DFT results

Compound  Symmetry  System  Theory  Volume per atom [A^3/atom]  observed
B2 RbH  -  -  HSE06  23.2  RbH (Fm-3m): volume 27.35 Å³/atom (298 K, diffraction)
SnHfS₄  P3m1  (0001) plane strained biaxially by -1.5%  MACE-MPA-0+D3(BJ) (machine-learned potential)  21.4  -
Ge2C3  I-4m2  -  GFN1-xTB (tight binding)  10.8  -
Bi₂ZnSr₂  Cmc2₁  -  r2SCAN+D3(BJ)-ATM+SOC  33.4  -
AuPdTi₂La  I4mm  -  HSE06  21.5  -
ZnCdMg₂Se₃S  Amm2  -  PBEsol  24.8  -
beta-Lu₂Si₂O₇  -  -  r2SCAN  12.5  volume 12.51 Å³/atom (293 K, diffraction)
NiRuCaO₆  P312  -  SCAN+rVV10  11.8  -
HgPd₃O₆  Cmmm  -  PET-OMat-S (machine-learned potential)  12.1  -
ZnLi₂SiSe₄  I-4  -  OFR2  22.2  -
Sc2NbB6  P6/mmm  -  r2SCAN+rVV10  9.6  -
BiSBr  P21/m  -  PET-MAD-S 1.6+D3(BJ) (machine-learned potential)  30.8  BiSBr (Pnma): volume 26.00 Å³/atom (diffraction)
cubic double perovskite NbInPb₂O₆  -  -  PET-OMat-S (machine-learned potential)  14.3  -
ordered Rb₀.₅Li₀.₅Br  Immm  at a pressure of 4.5 GPa  MACE-MPA-0 (machine-learned potential)  27.1  Rb0.5Li0.5Br (Cmcm) at ambient pressure: volume 31.56 Å³/atom (diffraction)
D019 Al₃Y  P6₃/mmc  -  HSE06  19.6  -
ZnRu₂V  P4/mmm  -  HSE06  13.2  -
In2GaAlAs4  Cm  -  PET-OMAD-S (machine-learned potential)  25.5  -
InAl₃ZnCdO₈  Cm  -  optPBE-vdW  11.3  -
Cs2ScAlTe4  C2  +2% biaxial strain in the (001) plane  MACE-MPA-0 (machine-learned potential)  45.8  -
ZnSn₃O₄  Amm2  -  MACE-MPA-0+D3(BJ) (machine-learned potential)  18.0  -
HgZn₆Se₃Te₄  R3m  -  HSE06  27.3  -
Cu₅Pd₃  Cmmm  +1.6% [001] uniaxial strain  PBEsol  12.7  -
ordered Zn₀.₅Hg₀.₅S  P-4m2  -  SCAN+rVV10  22.1  -
cubic AlN  F-43m  -1% [110] uniaxial strain  optB88-vdW  10.5  unstrained AlN (P63mc): volume 10.43 Å³/atom (diffraction)